Calculations on strontium hexafluorozirconate (Fm-3m, #225) with PET-MAD-S 1.6 (machine-learned potential) yield a cell volume per atom of 21.8 Å³/atom.
Calculations on MgCd2TeSe2 (C2/m, #12) with r²SCAN yield a cell volume per atom of 24.0 Å³/atom.
Calculations on K4H3F (I4/mmm) (at 1.5 GPa) with PBEsol yield a cell volume per atom of 19.4 Å³/atom.
With TM, we obtain for perovskite potassium zinc fluoride a cell volume per atom of 13.3 Å³/atom. Measurements on it find a volume of 13.29 Å³/atom (diffraction).
With optB88-vdW, we obtain for TiTaNbIr (F-43m, #216) a cell volume per atom of 16.3 Å³/atom.
With HSE06, we obtain for SrSnBr6 (Fm-3m, #225) a cell volume per atom of 45.1 Å³/atom.
Calculations on Mg4AuTl (I422, #97) with r²SCAN yield a cell volume per atom of 22.2 Å³/atom.
With r²SCAN, we obtain for PdAu2Sn4 (R-3m, #166) (+3% [0001] uniaxial strain) a cell volume per atom of 23.2 Å³/atom.
Calculations on BeZn2CdSe4 (P-42m, #111) with r²SCAN yield a cell volume per atom of 22.6 Å³/atom.
With r²SCAN+rVV10, we obtain for Mn2Co3Al (Cmmm, #65) (ε_biax = +1.5% in the (100) plane) a cell volume per atom of 11.5 Å³/atom.
With CHGNet 0.3.0+D3(BJ) (machine-learned potential), we obtain for Ga4Te3Se3 (P1, #1) a cell volume per atom of 26.3 Å³/atom.
Calculations on Ti6O (P-31m) (+2% uniaxial strain along [11-20]) with mBEEF yield a cell volume per atom of 15.3 Å³/atom. Measurements on unstrained Ti6O (P-31m) find a volume of 15.43 Å³/atom (diffraction).
With HSE06, we obtain for Ga4N2PAs (R3m, #160) a cell volume per atom of 16.2 Å³/atom.
With PET-OMAD-S+D3(BJ) (machine-learned potential), we obtain for sodium tetraiodoaluminate (I-4, #82) a cell volume per atom of 38.8 Å³/atom. Experimentally, NaAlI4 (Pnma) has a volume of 41.29 Å³/atom (diffraction).
With r²SCAN, we obtain for Nb6C2ON3 (Cm, #8) (ε_biax = +1.2% in the (001) plane) a cell volume per atom of 11.9 Å³/atom.
Calculations on Sr4Ti3O10 (I4/mmm, #139) (ε_biax = +1% in the (001) plane) with PBEsol yield a cell volume per atom of 12.6 Å³/atom.